{"formula": "Al4Zr2C5", "sg": "R-3m", "xc": "the RPA on formation and cohesion (on r2SCAN's orbitals)", "E_coh (RPA) [eV per atom]": 6.03}
{"formula": "BaMg4Ge2", "sg": "P42/mnm", "xc": "r²SCAN", "energy cost of the most favourable interchange of two atoms of different species [eV]": 1.90}
{"formula": "TiTaSbO6", "sg": "P-1", "xc": "HSE", "calculated bandgap energy [eV]": 3.7}
{"formula": "YTaN2", "sg": "R-3m", "xc": "r²SCAN", "calculated bandgap energy [eV]": 0.0}
{"formula": "CrCo", "sg": "P4/mmm", "case": "(101) surface", "xc": "BEEF-vdW, on RPBE's structures", "adsorption energy ΔE_ads of COOH calculated with the BEEF-vdW functional [eV]": -1.86, "BEEF-vdW adsorption energy difference (COOH minus HCOO) [eV]": 0.20, "adsorption energy ΔE_ads of HCOO calculated with the BEEF-vdW functional [eV]": -2.05}
{"formula": "Cd2Hg2MgTe5", "sg": "Cm", "xc": "r2SCAN+rVV10", "average volume per atom [Å³/atom]": 34}
{"formula": "Ti3VO8", "sg": "C222", "xc": "r2SCAN+U", "formation energy [eV per atom]": -3.0}
{"formula": "IrLaO3", "sg": "Pnma", "case": "interstitial magnesium (Mg_i)", "xc": "r²SCAN", "remark": "with the framework broken", "binding energy (BE) of one additional Mg atom [eV]": -0.77}
{"formula": "Zr3C2", "sg": "R-3m", "case": "dilute Ca solute", "xc": "r²SCAN", "enthalpy of dissolution per Ca atom [eV]": 1.78, "solution energy of Ca at the solubility limit [eV]": 1.78, "Ca solute misfit volume ΔV [Å3]": 5.9}
{"formula": "tantalum (Ta)", "sg": "P6_3/mmc", "case": "treated as non-magnetic", "xc": "r²SCAN", "average volume per atom [Å³/atom]": 19, "observed": "Ta (P-421m): volume 18.41 Å³/atom (diffraction)"}
{"formula": "cubic boron phosphide", "case": "manganese substituting for boron (Mn_B)", "xc": "the study of a defect (r2SCAN, against HSE06's band edges)", "mid-gap defect formation energy in the most favourable chemical-potential limit [eV]": 3.14}
{"formula": "HgAg2GeTe2S2", "sg": "P1", "case": "(110) surface", "xc": "r²SCAN", "remark": "may be polar", "specific surface energy [J/m^2]": 0.3}
{"formula": "ZnCd3S4", "sg": "Pmn2_1", "xc": "HSE", "net magnetization [μB/atom]": 0.0}
{"formula": "Ni4ScGe2", "sg": "P4_2/mnm", "case": "interstitial nitrogen (N_i)", "xc": "r²SCAN", "binding energy (BE) of one additional N atom [eV]": -0.42, "relaxation volume of one N interstitial [Å3]": 5.7, "net cell magnetic moment change ΔM for one added N atom [μB]": 0.00}
{"formula": "Th3P2Te", "sg": "P-3m1", "xc": "r²SCAN", "net magnetization [μB/atom]": 0.0}
{"formula": "V3Ca2O8", "sg": "C2/m", "xc": "r2SCAN+U", "free energy of adsorption ΔG_ads of OH [eV]": -0.12, "OER overpotential [V]": 1.69, "reaction Gibbs energy ΔG of the OH-to-O step [eV]": 0.61, "absolute difference between 1.6 eV and the free energy change of the OH-to-O step [eV]": 0.99}
{"formula": "MoBi8Sb3S16Br4", "sg": "P-1", "xc": "HSE", "calculated bandgap energy [eV]": 0.8}
{"formula": "In2GeTe", "sg": "I-42d", "xc": "HSE06+D3", "calculated bandgap energy [eV]": 0.7}
{"formula": "Ti7BiSi8O28", "sg": "C2", "xc": "HSE", "average volume per atom [Å³/atom]": 11}
{"formula": "copper diphosphide (CuP2)", "sg": "P2_1/c", "xc": "an optimally tuned hybrid (PBE-based, with a spin-orbit correction)", "offset of the lowest direct gap above the band gap, calculated with the optimally tuned hybrid [eV]": 0.04}
{"formula": "lead nickel vanadate (PbNi2V2O8)", "sg": "I4_1cd", "xc": "r2SCAN+U", "density ρ [g/cc]": 5.83, "energy above the lowest-energy combination of other phases [meV atom⁻¹]": -12}
{"formula": "SnPt2", "sg": "Pnma", "xc": "r²SCAN", "calculated bandgap energy [eV]": 0.0}
{"formula": "PdCaSi", "sg": "P2_1/c", "xc": "revTPSS", "net magnetization [μB/atom]": 0.0}
{"formula": "Ir2CeB", "sg": "P6_222", "case": "(21-31) surface", "xc": "r²SCAN", "specific surface energy [J/m^2]": 1.6}